Calculated properties

Compound & Space group & System & lab value & Theory & Remark & Result \\
\hline
Al$_2$VO$_3$(OH)$_3$ & P2$_1$2$_1$2$_1$ & - & - & r2SCAN+U+rVV10 & - & density 3.83 g/cm³; energy above competing phases 25 meV/atom \\
Li$_3$Ag$_4$F$_5$ & P$\bar{3}$m1 & - & - & r²SCAN & - & formation energy -2.0 eV/atom \\
BaDy$_2$O$_4$ & Pnma & - & - & HSE06 & 4f levels left out & calculated band gap 4.8 eV \\
BaZrN$_2$ & P4/nmm & - & - & HSE06 & - & formation energy -1.4 eV/atom \\
cadmium sulfate & P3$_1$21 & - & - & r²SCAN & - & bulk modulus 41 GPa \\
Lu$_3$Y$_2$P$_4$ & R$\bar{3}$m & - & - & PBE & - & volume 23 Å³/atom \\
KLi$_2$P & Pmmn & - & - & G0W0 with the Wannier-Mott model (from r2SCAN) & with the Wannier-Mott model standing in for that equation & calculated optical gap by G0W0 and the Bethe-Salpeter equation 2.10 eV \\
RaIBr & P4/nmm & - & - & HSE06 & - & calculated band gap 4.6 eV \\
yttrium scandate & Pnma & - & - & r2SCAN, harmonic & - & lowest optical phonon at Γ (negative if imaginary) by r2SCAN 96 cm⁻¹; highest phonon at Γ without the LO shift by r2SCAN 666 cm⁻¹; lowest phonon among the waves that double the cell (negative if imaginary) by r2SCAN 44 cm⁻¹; most imaginary phonon (negative, or 0 if there is none) by r2SCAN 0 cm⁻¹; top of the phonon spectrum by r2SCAN 705 cm⁻¹; mean phonon frequency by r2SCAN 340 cm⁻¹ \\
TaNi$_3$ & I4/mmm & no spin & TaNi3 (Pmmn): volume 12.34 Å³/atom (diffraction) & r²SCAN & - & volume 12 Å³/atom \\
KCuFeF6 & P21/c & - & - & r²SCAN & - & volume 14 Å³/atom \\
AgNCl & Fddd & - & - & r2SCAN+rVV10 & - & net magnetic moment 0.0 μB/atom \\